{"compound": "ordered Ta1.5Nb0.5O5", "space_group": "Pm", "method": "HSE06@PBE", "computed lowest direct band-gap energy E_dir [eV]": 4.254}
{"compound": "Nb3ZrO8", "space_group": "Pmm2", "method": "PBEsol", "calculated density [g/cm^3]": 6.605, "mean NN distance [Å]": 2.051, "a-axis lattice constant [Å]": 3.558, "lattice constant b [Å]": 6.988, "c-axis length [Å]": 5.035, "average distance from the Nb site to its 4 nearest neighbors [Å]": 2.060}
{"compound": "NaCuBr2", "space_group": "P4/mmm", "method": "LDA", "shear modulus (VRH average) [GPa]": 17.45, "E_Hill [GPa]": 46.56, "single-crystal elastic constant C11 [GPa]": 67.94, "single-crystal elastic constant C12 [GPa]": 45.14, "single-crystal elastic constant C13 [GPa]": 26.35}
{"compound": "ThCu2Si2", "space_group": "I4/mmm", "method": "PBEsol", "remark": "without LO-TO splitting", "ω_max(Γ) [1/cm]": 417}
{"compound": "marcasite iron ditelluride", "space_group": "Pnnm", "system": "uniaxially strained by -1% along [010]", "method": "PET-OMat-S (machine-learned potential)", "atomic volume [Å³/atom]": 21.1, "experiment": "unstrained FeTe2 (Pnnm): volume = 21.44 Å³/atom (diffraction)"}
{"compound": "GeCrTe3", "system": "sheet", "method": "PBEsol", "magnetic moment [Bohr magnetons per atom]": 0.60}
{"compound": "Mn2FePd3", "space_group": "Cmmm", "method": "LDA", "atomic volume [Å³/atom]": 13.2}
{"compound": "Sn2PtS4Se2", "system": "sheet, -1.6% biaxial strain in its plane", "method": "HSE06@PBE", "CBM depth below vacuum [eV]": 4.61}
{"compound": "Ga2Al3Sb4As", "space_group": "Imm2", "method": "HSE03", "computed band-gap energy [eV]": 1.06}
{"compound": "Zn2Hg2S3Se", "space_group": "Pmm2", "system": "uniaxially strained by +1.6% along [100]", "method": "PBE", "a-axis lattice constant [Å]": 4.142, "lattice constant b [Å]": 8.108, "c-axis length [Å]": 5.800, "calculated density [g/cm^3]": 6.028, "mean NN distance [Å]": 2.452, "smallest first-neighbour distance of selenium [Å]": 2.485}
{"compound": "NaCl-type cadmium telluride", "method": "PBE", "polycrystalline transverse sound velocity [km/s]": 1.696, "elastic-constant Debye temperature T_D [K]": 184.0, "experiment": "CdTe (F-43m): Debye temperature = 162.7 K (single crystal, from elastic constants); CdTe (zincblende, F-43m): transverse speed of sound = 1.7 km/s (300 K)"}
{"compound": "ordered Hf0.125Zr0.875N", "space_group": "I4/mmm", "method": "PET-OMat-S (machine-learned potential)", "compression modulus [GPa]": 240}